First-principles data

PBEsol predicts that ordered Sc$_{0.5}$Ga$_{0.5}$N [P-4m2, No. 115] has an incompressibility of 161 GPa. PET-OMAD-S (machine-learned potential) gives matlockite-type BaFBr [P4/nmm] an incompressibility of 40 GPa. As measured, BaFBr (P4/nmm) has a bulk modulus of 42.5 GPa (Brillouin scattering and ultrasonic). PBEsol predicts that Ti2TaRu3 [P4/mmm] has an incompressibility of 245 GPa. PBEsol gives anatase titania [I4$_{1}$/amd, No. 141] an incompressibility of 190 GPa. Measurements on TiO2 (I41/amd) find a bulk modulus of 190 GPa (anatase, 298 K, isothermal). PET-MAD-S 1.6 (machine-learned potential) predicts that AuPd$_{2}$In [P-3m1, No. 164] has an incompressibility of 122 GPa. PBEsol predicts that antifluorite potassium telluride has an incompressibility of 15 GPa. PBEsol predicts that rocksalt lithium fluoride (under 10 GPa pressure) has an incompressibility of 115 GPa. In experiments on LiF (Fm-3m) at ambient pressure, the bulk modulus is 66.5 GPa (ultrasonic). LDA gives ScYAlN3 [P3m1] an incompressibility of 217 GPa. PBEsol predicts that potassium tetrafluorobromate(III) (KBrF$_{4}$) [I4/mcm, No. 140] has an incompressibility of 22 GPa. PBEsol gives rock-salt LiBr [Fm-3m] an incompressibility of 29 GPa. Experimentally, it has a bulk modulus of 23.8 GPa (NaCl structure, 298 K, adiabatic). PBEsol predicts that KTaS$_{3}$ [Pm-3m, No. 221] has an incompressibility of 89 GPa. PET-MAD-S 1.6 (machine-learned potential) gives TiOs [Pm-3m, No. 221] (same cell size and shape as HfOs) an incompressibility of 150 GPa. PBEsol gives CdZnS2 [R3m] an incompressibility of 68 GPa. PBEsol predicts that C15 NaAu$_{2}$ has an incompressibility of 88 GPa. PBE predicts that MoTaW$_{2}$ [P4/mmm, No. 123] has an incompressibility of 265 GPa. PBEsol predicts that cubic lithium sulphide has an incompressibility of 43 GPa. In the lab, it shows a bulk modulus of 52 GPa. PBEsol gives WMoC [I4$_{1}$md, No. 109] an incompressibility of 317 GPa. PBEsol predicts that CoCuAl2 [Fm-3m] has an incompressibility of 162 GPa. PBEsol predicts that TiRu$_{2}$Ta [P4/mmm, No. 123] has an incompressibility of 254 GPa. PBEsol predicts that TiNb3H8 [Pm-3m] has an incompressibility of 181 GPa. PET-OMAD-S (machine-learned potential) predicts that cubic tantalum monocarbide (under 2 GPa pressure) has an incompressibility of 316 GPa. In experiments on TaC (rock salt, Fm-3m) at ambient pressure, the bulk modulus is 283 GPa (single crystal, from measured single-crystal elastic constants). PET-OMat-S (machine-learned potential) gives Ti$_{2}$VCN$_{2}$ [I4/mmm, No. 139] an incompressibility of 268 GPa. PBE predicts that ordered SrSe$_{0.5}$S$_{0.5}$ [P4/mmm, No. 123] has an incompressibility of 45 GPa. PBEsol predicts that Heusler MgNi$_{2}$In [Fm-3m, No. 225] has an incompressibility of 122 GPa. PBEsol gives wurtzite zinc sulphide [P6$_{3}$mc, No. 186] an incompressibility of 79 GPa. Experimentally, it has a bulk modulus of 76 GPa (single crystal). PET-OMAD-S (machine-learned potential) gives CdSe [Cmc21] an incompressibility of 51 GPa. Experiment gives CdSe (wurtzite, P63mc) a bulk modulus of 53 GPa. PBEsol gives ordered Mg$_{0.5}$Hg$_{0.5}$S [P-4m2, No. 115] (-1% biaxial strain parallel to (001)) an incompressibility of 60 GPa. PET-OMAD-S (machine-learned potential) predicts that ZrNi$_{2}$Si$_{2}$ [Fmmm, No. 69] has an incompressibility of 168 GPa. r2SCAN gives HfZrBSi [P4/mmm, No. 123] an incompressibility of 137 GPa. LDA gives LuZnSn [F-43m, No. 216] an incompressibility of 77 GPa. PBEsol gives A15 V$_{3}$Sn [Pm-3n, No. 223] an incompressibility of 179 GPa. PBEsol predicts that hcp cadmium metal has an incompressibility of 61 GPa. Experimentally, it has a bulk modulus of 44.8 GPa (isothermal, piston-cylinder compression).